Calculated properties

ScZr3N (space group Pm-3m)
functional: LAK
volume: 20 Å³/atom

tetragonal CaLaNi (space group I4mm)
functional: rSCAN
volume: 28 Å³/atom

CaRuRhP2 (space group I-4m2)
functional: r2SCAN-L
volume: 16 Å³/atom

NaN3 (space group R-3m)
functional: HSE06
volume: 15 Å³/atom

hexagonal ZnS (space group P6_3mc), pressurized to 10 GPa
functional: HSE06
volume: 18 Å³/atom
experimental value: ZnS (8-layer polytype, P63mc) at ambient pressure: volume 19.71 Å³/atom (diffraction)

hexagonal YPd2In (space group P6_3/mmc), pressurized to 9 GPa
functional: vdW-DF3-opt1
volume: 18 Å³/atom

cubic Ta2NbIr (space group Fm-3m)
functional: HSE12s
volume: 17 Å³/atom

tetragonal HfTi3Mo2Pt2 (space group I4mm)
functional: r2SCAN
volume: 16 Å³/atom

1T-PtS2
functional: rVV10
volume: 19 Å³/atom
experimental value: volume 18.26 Å³/atom (diffraction)

tetragonal LaTi2Zn4 (space group I4/mmm)
functional: PET-OMat-S (machine-learned potential)
volume: 18 Å³/atom

Mg6La4LiAg (space group Fmm2)
functional: SevenNet-l3i5 (machine-learned potential)
volume: 28 Å³/atom

VPtNi (space group P-6m2)
functional: PET-OMat-S (machine-learned potential)
volume: 13 Å³/atom